DFT results

compound; symmetry; system; functional; remark; result; observed
MnOPY; R3̄m, No. 166; -; DFT-r2SCAN; -; "largest atomic moment 3.73 μB; magnetisation 0.00 T; lead of parallel spins over the best other order -413.8 meV per magnetic atom"; -
Li₂MgO₄Ti; P4/nmm, No. 129; -; DFT-r2SCAN; -; "density 3.54 g/cm³; energy above competing phases 24 meV/atom; cohesive energy 5.49 eV/atom"; -
CInSm₃; Pm3̄m, No. 221; -; DFT-r2SCAN; 4f moments left out; net moment 0.00 μB/atom; -
Te3Cl2; P21/c; -; DFT-HSE06; -; theoretical least direct gap 1.98 eV; optical gap 1.3 eV (powder, diffuse reflectance)
FFeO₃Te; P2₁/c, No. 14; -; r2SCAN+rVV10; -; energy of formation -1.66 eV/atom; -
Ce₂In₈Pt; P4/mmm, No. 123; -; DFT-r2SCAN; -; "shear modulus 38.1 GPa; Young's modulus 96 GPa"; -
Eu₂InPt₂; C2/c, No. 15; -; DFT-PBE; -; volume 24.2 Å³/atom; -
KCoF4; C2/c; -; a study of an altermagnet's splitting in HSE06 (with r2SCAN+U's k-mesh correction); -; mean altermagnetic splitting in HSE06 0.024 eV; -
CuSbSr; P6₃/mmc, No. 194; -; DFT-PBE; -; volume 26.5 Å³/atom; -
Mn₃Rb₂S₄; Cm, No. 8; -; DFT-r2SCAN; -; net moment 0.00 μB/atom; -
GeP₂Si; R3m, No. 160; -; DFT-r2SCAN; -; "density 3.04 g/cm³; energy above competing phases 29 meV/atom"; -
FeZr2O5; Cmcm; -; DFT-PBE; -; volume 13.9 Å³/atom; -
CsFeMgSSe₂; Cmcm, No. 63; -; r2SCAN+rVV10; -; net moment 0.00 μB/atom; -
Rb2PdH6; Fm-3m; -; DFT-HSE06; -; theoretical least direct gap 4.46 eV; -
AlBO₄V; Cmcm, No. 63; -; r2SCAN+U; -; energy of formation -2.71 eV/atom; -
BaFeNa₂O₈V₂; P3̄m1, No. 164; -; r2SCAN+U; -; theoretical band gap 1.65 eV; -
C₂Mo₂V; Pbcn, No. 60; -; DFT-r2SCAN; -; net moment 0.00 μB/atom; -
GeN₂Zn; I4̄2d, No. 122; -; an optimally tuned hybrid (PBE-based, with a spin-orbit correction); -; theoretical excess of the least direct gap over the band gap, by the optimally tuned hybrid 0.00 eV; -
AsNaO₆Os; P312, No. 149; ISPIN = 1; DFT-r2SCAN; -; volume 12.5 Å³/atom; -
BrFeI₅La; P1, No. 1; -; r2SCAN+U+rVV10; -; net moment 0.00 μB/atom; -
Nb₂OsSb₇; I4/mmm, No. 139; -; DFT-r2SCAN; -; "density 8.91 g/cm³; energy above competing phases 146 meV/atom; cohesive energy 3.95 eV/atom; states at Fermi level 0.53 per eV per atom"; -
M-type LuO₄Ta; -; -; DFT-PBEsol; -; volume 11.7 Å³/atom; LuO4Ta (P2/c): volume 11.92 Å³/atom (diffraction)
Ba2SiS4; P21/m; -; DFT-HSE06; -; theoretical band gap 4.14 eV; -
CuNa₂Se₄Ta; Fddd, No. 70; -; DFT-HSE06; -; "theoretical least direct gap 2.61 eV; density 4.63 g/cm³"; -